DFT results

Calculations on the (010) face of wolframite-type MgWO₄ (11.5 Å thick layer) with HSE06 yield a conduction band minimum below the vacuum level of 3.17 eV.
With HSE06@PBE, we obtain for the (11-20) surface of Cd2SSe [P3m1] (4.2 Å film) a conduction band minimum below the vacuum level of 3.55 eV.
With LDA, we obtain for the (010) surface of GeSi3 [Pmc21] (20.1 Å film, hydrogen-capped) a conduction band minimum below the vacuum level of 3.95 eV.
Calculations on a (110) film of CdTe (about 12 Å thick) with PBEsol+D3(BJ) yield a conduction band minimum below the vacuum level of 4.08 eV.
Calculations on a two-dimensional (2D) nanosheet of rhombohedral PbBrI [R3m] (1L nanosheet) with r2SCAN+rVV10 (remark: doubtful) yield a conduction band minimum below the vacuum level of 3.69 eV.
With PBEsol, we obtain for the (101̄0) face of wurtzite CdS (7.2 Å thick layer) a conduction band minimum below the vacuum level of 4.35 eV. In the lab, CdS (P63mc) shows an electron affinity of 4.8 eV (single crystal, photoemission).
Calculations on the (001) surface of GeSiN2O [P21] (9.7 Å film) with HSE06@PBE yield a conduction band minimum below the vacuum level of 3.46 eV.
Calculations on the (001) face of scheelite LaNbO₄ (8.6 Å thick layer) with optB88-vdW yield a conduction band minimum below the vacuum level of 2.99 eV.